First-principles data

Formula & Space group & Case & Functional & Remark & Result & expt. \\
\hline
Li4TiCr3O8 & C2/m, #12 & - & PBE+U & - & largest spin moment on one atom 3.010 μB & - \\
Sr3Ti2SnO9 & P4/mmm & +4.5% biaxial strain in the (001) plane & DFT (PBE) & - & electron effective mass 0.72 m_e & - \\
θ-Al2O3 & - & +1.12% shear, axes [001] and [010] & rigid-ion Morse (force field) & without LO-TO splitting & highest zone-center phonon 933 cm-1 & unstrained Al2O3 (corundum, R-3c): highest zone-centre phonon = 751 cm⁻¹ (ceramic, Raman backscattering) \\
HAlO2 & Pa-3 & started as P213 & PET-MAD-S 1.6 (machine-learned potential) & - & energy relative to the Pa-3 structure 0.00 meV/atom & - \\
In5Ga3Se6S2 & P3m1 & -0.8% uniaxial strain along [0001] & PBE+D3(BJ) & - & volume 26.6 Å³/atom & - \\
rutile TiO2 & - & - & MACE-MPA-0 (machine-learned potential) & - & shear modulus (Hill average) 103.6 GPa; Young's modulus (Hill average) 264.8 GPa; elastic constant C11 248.1 GPa; elastic constant C12 166.8 GPa; elastic constant C13 139.0 GPa; elastic constant C33 436.9 GPa & shear modulus = 111 GPa (rutile), Young's modulus = 293 GPa (rutile), C11 = 273 GPa (rutile, single crystal, 293 K), C12 = 176 GPa (rutile, single crystal, 293 K), C13 = 149 GPa (rutile, single crystal, 293 K), C33 = 483.95 GPa (rutile, single crystal, 298 K) \\
fcc Ir & - & - & DFT (PBE) & - & bulk modulus 351 GPa & bulk modulus = 355 GPa (fcc) \\
Sn3S4Se2 & Cm & -2.25% biaxial strain in the (001) plane, other dimensions held & r2SCAN+D3(BJ) & - & hole mass (harmonic mean over directions) 0.632 m_e; energy relative to the unstrained cell 13.26 meV/atom; mean in-plane stress, positive in tension -4.067 GPa & - \\
VSn2S6 & P-3m1, #164 & -1% equibiaxial strain in (0001) & PBE+D3(BJ) & - & lattice constant a 3.514 Å; lattice constant c 17.17 Å; density 4.347 g/cm³; mean distance to the nearest neighbour 2.501 Å; shortest distance from S to its first shell of neighbours 2.418 Å; longest distance from S to its first shell of neighbours 2.543 Å & - \\
MgH4ZnO4 & P2/m, #10 & +2.4% equibiaxial strain in (100) & PBE+D3(BJ) & doubtful & shortest distance from H to its first shell of neighbours 0.974 Å; longest distance from H to its first shell of neighbours 0.974 Å & - \\
PbGeZrTiO6 & Pmm2, #25 & - & r2SCAN meta-GGA & - & calculated smallest direct gap 3.136 eV & - \\
Fe5Ni & Cmmm, #65 & +1% uniaxial strain parallel to [100] & DFT (PBEsol) & - & longest distance from Ni to its first shell of neighbours 2.414 Å; mean transverse strain -0.421 % & - \\
Ga3As2Sb & Pm, #6 & - & PBE+D3(BJ) & doubtful: it includes the strain energy of another functional's geometry & formation energy -0.21 eV/atom & - \\
Sn2GeSiO8 & Cmm2, #35 & -3% uniaxial strain parallel to [001] & PBEsol+D3(BJ) & - & calculated smallest direct gap 1.708 eV & - \\
Ga2O3 & R3m & - & HSE06@PBE & - & calculated band gap 3.54 eV & Ga2O3 (beta (monoclinic), C2/m): band gap = 4.7 eV (XPS O 1s energy loss) \\
RuNbO4 & Cmmm & +1% biaxial strain in the (001) plane & DFT (PBE) & - & density of states within about 0.2 eV of the Fermi level 0.700 states/eV per atom; spin polarisation near the Fermi level -41.12 %; largest spin moment on one atom 0.563 μB; energy relative to the unstrained cell 0.816 meV/atom; mean in-plane stress, positive in tension 1.461 GPa & - \\